HSE run on awaruite (Ni3Fe), ruthenium on the nickel site, 1-in-24 replacement finished: density of states within about 0.4 eV of the Fermi level = 0.189 states/eV per atom, spin polarisation near the Fermi level = 6.24 %, net spin moment of the cell = 46.88 μB, largest spin moment on one atom = 3.499 μB
r2SCAN+SOC run on HfTi3C2Si2 (Pm), neutral carbon vacancy defect (next to 1 Hf and 5 Ti), vs. pure elements, 32 atoms/cell (remark: doubtful: it includes the strain energy of another functional's geometry) finished: defect formation energy = 2.72 eV
r2SCAN+SOC run on CuInS2 (100) (Pnma), film 19.2 angstroms in thickness (remark: doubtful: it includes the strain energy of another functional's geometry) finished: surface energy = 0.38 J/m²
DFT-LDA run on LiSrSb (P4/nmm) finished: volume = 25.9 Å³ per atom [expt.: LiSrSb (Pnma): volume = 27.29 Å³/atom (diffraction)]
GGA-PBEsol run on Ti3NiS6 (11-20) (R-3), film 11.5 angstroms in thickness finished: density of states within about 0.2 eV of the Fermi level = 0.376 states/eV per atom
GGA-PBEsol run on Pd2ZrSi2 (I4/mmm) finished: elastic constant C33 = 280.9 GPa, elastic constant C44 = 65.98 GPa, Poisson's ratio (Hill average) = 0.347, longitudinal speed of sound in a polycrystal = 5.763 km/s, transverse speed of sound in a polycrystal = 2.786 km/s, elastic Debye temperature = 373.6 K
r²SCAN run on Rh3Sn (I4/mmm), bismuth on the tin site, 1-in-8 replacement finished: density of states within about 0.4 eV of the Fermi level = 1.058 states/eV per atom
HSE run on MgPd6Ag5 (Cmmm), (010) surface, 6.0 Å film (remark: doubtful) finished: work function = 4.86 eV